compound; space group; system; theory; remark; result; experimental value
delafossite CuGaO2; R-3m; -; LDA+U; -; computed smallest direct gap 2.435 eV; CuGaO2 (Pna21): band gap 1.47 eV (powder, diffuse reflectance absorption edge)
rhombohedral AlGa7As7P; R3m; -; r2SCANh+SOC; -; computed smallest direct gap 1.564 eV; -
monoclinic HgK2SiS3Se; Cm; -; hybrid DFT (HSE06); -; computed smallest direct gap 2.480 eV; -
triclinic Al2SeSBr2; P-1; -; HSE06+D3; -; computed smallest direct gap 4.310 eV; -
orthorhombic SrHfO3 (strontium hafnate); Cmcm; -2% biaxial strain parallel to (001); hybrid DFT (HSE06); -; computed smallest direct gap 5.473 eV; SrHfO3 (Pnma): band gap 6.1 eV (film, spectroscopic ellipsometry)
tetragonal TiSiO4 (titanium orthosilicate); I-4; -1.5% biaxial strain parallel to (001); QSGW; doubtful: the result may owe much to the strain of another method's geometry; computed smallest direct gap 9.051 eV; -
cubic SnPtLuLi; F-43m; -; DFT (PBEsol); -; computed smallest direct gap 1.371 eV; -
Na3AgF3Br; Pm-3m; -; r2SCAN0; -; computed smallest direct gap 6.149 eV; -
tetragonal B2PSb; I-42d; at the lattice parameters of B2PAs; vdW-DF2; -; computed smallest direct gap 1.345 eV; -
rhombohedral ZrBi2CaO6; R3; pressurized to 6 GPa; r2SCAN0; -; computed smallest direct gap 5.359 eV; -
α-cristobalite silica; -; -; hybrid DFT (HSE06); -; computed smallest direct gap 7.398 eV; SiO2 (P42/mnm): optical gap 8.75 eV (single crystal, 290 K, optical absorption threshold)
rhombohedral Zn2Cd3Te5; R3m; -; OFR2; -; computed smallest direct gap 0.887 eV; Zn0.40Cd0.60Te (alloy, F-43m): band gap 1.84 eV (film, 4.5 K, exciton photoluminescence plus binding energy)
tetragonal TaTi2LaO8; I-4m2; -; hybrid DFT (HSE06); -; computed smallest direct gap 4.192 eV; -
trigonal InSc2Y3N6; P3m1; -; hybrid DFT (HSE06); -; computed smallest direct gap 2.017 eV; -
rhombohedral Bi2BaS4; R-3m; -; LDA (VWN); -; computed smallest direct gap 0.856 eV; -
orthorhombic B4PAsSb2; Amm2; -; hybrid DFT (HSE06); -; computed smallest direct gap 1.351 eV; -
cubic PbPdTi; F-43m; -; vdW-DF-C09; -; computed smallest direct gap 1.065 eV; -
monoclinic Cd8S6TeSe; Pm; -; r2SCAN0+SOC; -; computed smallest direct gap 2.743 eV; -
orthorhombic Zn3MgSSe3; Pmm2; -; DFT (PBEsol); -; computed smallest direct gap 1.604 eV; -
cubic LiZnP (lithium zinc phosphide); F-43m; -1% biaxial strain parallel to (111); mBJ; -; computed smallest direct gap 2.786 eV; -
MgSc2HfO6; R-3; -; HISS; -; computed smallest direct gap 7.412 eV; -
Mg2ZnCdSe4; Cm; -; hybrid DFT (HSE06); -; computed smallest direct gap 2.594 eV; -
monoclinic Al2B2NAs3; Cm; -; hybrid DFT (HSE06); -; computed smallest direct gap 0.855 eV; -
orthorhombic Zn7S3Te4; Imm2; +4.5% [001]/[100] shear strain; hybrid DFT (HSE06); -; "computed smallest direct gap 1.538 eV; energy relative to the unstrained cell 5.687 meV/atom; shear stress 1.628 GPa"; -